Calculated properties

With SevenNet-0 (machine-learned potential), we obtain for Sc₂Al₂C₂Ge (No. 160) a c44 of 30.93 GPa.
With DFT-PBEsol, we obtain for Co₃PdMn₃ (No. 146) a crystallographic density Dx of 9.838 g/cm³, a mean nearest-neighbour (NN) spacing of 2.380 Å, a lattice parameter a of 6.549 Å, a length of lattice vector c of 6.108 Å and a mean bond length between the Mn site and its 12 nearest neighbours of 2.475 Å.
Calculations on V₄N (No. 221) with DFT-PBEsol yield an atomic volume of 12 Å3/atom.
With DFT-PBE, we obtain for Ni₂TlSe₂ (No. 139) a DOS within ~0.2 eV of EF of 0.991 states/eV per atom, an unscreened plasma energy averaged over polarisation directions of 3.814 eV, an ab-plane unscreened plasma frequency of 4.248 eV, an unscreened plasma frequency along c of 2.747 eV, a mean ρ0 × λ over crystal directions of 12.11 10⁻¹⁶ Ω m² and a bulk resistivity × MFP, basal plane of 9.936 10⁻¹⁶ Ω m². In experiments on Ni2TlSe2 (I4/mmm), the plasma energy is 4.51 eV (roughly, in the basal plane, with narrow and broad Drude terms together, at 300 K, by optical reflectance, on a single crystal) and the plasma energy is 4.51 eV (single crystal, in the basal plane, 300 K, reflectance).
With HSE06@PBE, we obtain for AlB₅N₆ (No. 156) (uniaxial [11̄00] strain of -1%) a calculated smallest direct gap of 6.044 eV.
Calculations on Li₂TaAsO₆ (No. 148) with LDA+U yield a hole eff. mass (directional harmonic avg.) of 2.198 m_e.
Calculations on NaLi₂H₃ (No. 164) with GLLB-SC yield a calculated VBM–CBM gap of 7.7 eV.
With PET-MAD-S 1.6 (machine-learned potential), we obtain for TaNbO5 (P2/m) (-2.4% biaxial strain in the (001) plane) an atomic volume of 17 Å3/atom.
Calculations on OsFeNi₆ (No. 12) with DFT-PBEsol (remark: doubtful: it includes the strain energy of another functional's geometry) yield an enthalpy of formation of 0.0 eV atom⁻¹.
With DFT-PBEsol, we obtain for Sc₃SbSeTe₅ (No. 8) an atomic volume of 29 Å3/atom.
Calculations on RuNi₂AgAl₄ (No. 166) with PET-OMat-S (machine-learned potential) yield an atomic volume of 13 Å3/atom.
Calculations on Mo₃Ni (No. 221) (constrained to the Fe₃Ni lattice) with PET-OMat-S (machine-learned potential) yield an incompressibility of 731 GPa.